DFT results

When Ga2TeS (space group No. 186) (+2.4% biaxial strain in the (0001) plane) is calculated with r2SCAN+D3(BJ), the energy relative to the unstrained structure is 9.778 meV per atom and the mean in-plane normal stress in the tension-positive convention is 2.417 GPa.
We ran PBEsol on Ba2NaKBr6 (space group No. 146) (-0.75% biaxial strain in the (0001) plane) and found that its volume is 38.1 A^3/atom.
When PdNi2Al (space group P4/mmm) is calculated with rMS-RPBEl, the volume is 12.2 A^3/atom.
We ran r2SCAN on WSiC2 (space group No. 160) and found that its volume is 11.6 A^3/atom.
When SrIr2In2 (space group I4/mmm) is calculated with PET-OMat-S (machine-learned potential) (remark: without LO-TO splitting), the highest Γ-point phonon frequency is 206 1/cm.
We ran HSE03 on Bi2In3 (space group No. 164) (on the lattice of In3Sb2) and found that its average DOS within approximately ±0.2 eV of the Fermi level is 0.343 states/eV per atom.
When Ca3STe2 (space group No. 164) is calculated with r2SCAN, the bulk elastic modulus is 46 GPa.
When CsAgTe (space group P4/nmm) is calculated with r2SCAN, the m_e* is 0.33 mₑ.
When In2Ga3N5 (space group Imm2) is calculated with PET-OMat-S (machine-learned potential), the shear modulus (VRH average) is 79.71 GPa, the polycrystalline Young's modulus (Hill) is 201.3 GPa, the Poisson's ratio (Voigt–Reuss–Hill average) is 0.263, the hardness (Vickers, empirical estimate) is 12.04 GPa, the polycrystalline longitudinal elastic wave velocity v_l is 6.263 km s⁻¹ and the v_t (polycrystal) is 3.552 km s⁻¹.
When Hg2SSe (space group P3m1) is calculated with Stillinger-Weber (force field), the volume is 26.6 A^3/atom.
When ilmenite IrMnO3 is calculated with PBEsol (remark: not the ground state; without LO-TO splitting), the highest Γ-point phonon frequency is 571 1/cm.
We ran AM05 on GaLiSeS (space group No. 24) and found that its volume is 21.6 A^3/atom.
When NbTi5C6 (space group P-3m1) is calculated with HSE06, the elastic stiffness coefficient c33 is 555.6 GPa, the elastic stiffness coefficient c44 is 213.6 GPa, the Poisson's ratio (Voigt–Reuss–Hill average) is 0.202, the polycrystalline longitudinal elastic wave velocity v_l is 10.16 km s⁻¹, the v_t (polycrystal) is 6.207 km s⁻¹ and the Debye characteristic temperature from elastic data is 942.0 K.
When V2Li2MgBaO8 (space group No. 147) is calculated with r2SCAN (remark: doubtful), the directionally averaged hole effective mass (harmonic mean) is 3.106 mₑ.
We ran PET-OMAD-S (machine-learned potential) on L12 Ir3Nb (+3% uniaxial strain along [111]) and found that its wavenumber of the lowest-lying optical phonon at the Brillouin zone centre (negative if imaginary) is 114.3 1/cm.
We ran r2SCAN on Al2PAs (space group R-3m) (on the lattice of Ga2PAs) and found that its average distance from each atom to its closest neighbor is 2.366 angstrom and its ⟨d⟩ from the Al site to its 4 NNs is 2.445 angstrom.
We ran r2SCAN+SOC on AgCuBeGeTe4 (space group No. 82) and found that its volume is 27.3 A^3/atom.
When BSi2As (space group No. 122) (+1.5% biaxial strain in the (001) plane) is calculated with PBEsol+D3, the wavenumber of the lowest-lying optical phonon at the Brillouin zone centre (negative if imaginary) is 146.8 1/cm.
We ran r2SCAN on InCd2KSe4 (space group No. 121) (+3% biaxial strain in the (001) plane, other dimensions held) and found that its average distance from each atom to its closest neighbor is 2.730 angstrom, its minimum distance from In to its nearest neighbors is 2.612 angstrom and its longest In bond length in the first coordination shell is 2.612 angstrom.
When SiGe (space group No. 187) is calculated with r2SCAN, the lattice parameter a is 3.905 angstrom, the lattice constant c is 6.452 angstrom, the calculated density is 3.925 g/cm3, the average distance from each atom to its closest neighbor is 2.380 angstrom, the minimum distance from Ge to its nearest neighbors is 2.396 angstrom and the longest Ge bond length in the first coordination shell is 2.466 angstrom.
When Sn4AuAg (space group No. 123) is calculated with PET-OMat-S (machine-learned potential), the bulk elastic modulus is 51 GPa.
When B2PAs (space group P-4m2) (at 4 GPa) is calculated with r2SCAN, the volume change is -2.413 %.
We ran PBEsol on Y3In2Ag (space group P-3m1) and found that its volume is 24.9 A^3/atom.
When NiCoLaP2 (space group No. 119) is calculated with HSE12 (remark: doubtful: it relaxed to a cell whose proportions differ from the given one's by over 8%), the volume is 16.0 A^3/atom.
When Mg5CaP4 (space group No. 164) is calculated with SG4, the E_form is -0.76 eV/atom.
We ran HSE06+D3(BJ) on Pt2NbS3Se3 (space group No. 156) and found that its computed E_g is 0.00 eV.
We ran PBEsol on ZnGeTeO6 (space group No. 149) and found that its ε_s is 14.0.
We ran PET-OMat-S (machine-learned potential) on Al3PtTi2 (space group No. 65) and found that its wavenumber of the lowest-lying optical phonon at the Brillouin zone centre (negative if imaginary) is 104.6 1/cm.
We ran MS-B86bl on Cd3S2Se (space group No. 71) and found that its volume is 21.6 A^3/atom.
We ran HSE06 on MgLi2SiSe4 (space group No. 82) and found that its computed E_g is 3.89 eV.
When SrLaPd2P2 (space group P-3m1) is calculated with HSE06, the computed E_g is 0.00 eV.
We ran PBEsol on V2Mg2O7 (space group No. 2) and found that its ε_s is 12.6. When V2Mg2O7 (P-1) is measured, the static permittivity is 10.5 (polycrystal, microwave dielectric measurement).